Crystal	Space group	Theory	Remark	Result	measured
orthorhombic PbSc2Se4	Cmcm	r²SCAN+rVV10	-	formation energy -1.58 eV per atom	-
tetragonal LiSc2AuSn2	I-42d	r2SCAN	-	magnetic moment 0.00 μB per atom	-
tetragonal WMn2Co4Ge	P4/mmm	r2SCAN	-	magnetic moment 1.49 μB per atom	-
triclinic Na2Ni3RuO8	P-1	r²SCAN+U	the magnetic order is undecided	largest atomic moment 1.47 μB; magnetisation 0.29 T; lead of parallel spins over the best other order -9.5 meV per magnetic atom	-
orthorhombic SrCa3Cu	Cmcm	r2SCAN	-	magnetic moment 0.00 μB per atom	-
triclinic Cs2Rb2NiO5	P-1	r²SCAN+U	the magnetic order is undecided	largest atomic moment 0.83 μB; magnetisation 0.05 T; lead of parallel spins over the best other order 0.0 meV per magnetic atom	-
orthorhombic Rb2CrO4 (rubidium chromate)	Pnma	r2SCAN	-	volume 18.5 Å³ per atom	volume 18.45 Å³/atom (293 K, diffraction)
tetragonal Ni3P (trinickel phosphide)	I-4	PBE	-	magnetic moment 0.00 μB per atom	-
Dion–Jacobson phase CsSr2Nb3O10	-	r2SCAN	-	volume 15.0 Å³ per atom	volume 14.71 Å³/atom (diffraction)
tetragonal LiLaAu4O8	I-4	HSE06	-	calculated least direct gap 3.20 eV	-
cubic NaLi2Sb	Fm-3m	r2SCAN	-	calculated band gap 1.19 eV	-
trigonal Gd3Pt2AuBi3	P3m1	r2SCAN	-	largest atomic moment 7.06 μB; magnetisation 0.34 T; size of the spin polarisation at Fermi level 4 %	-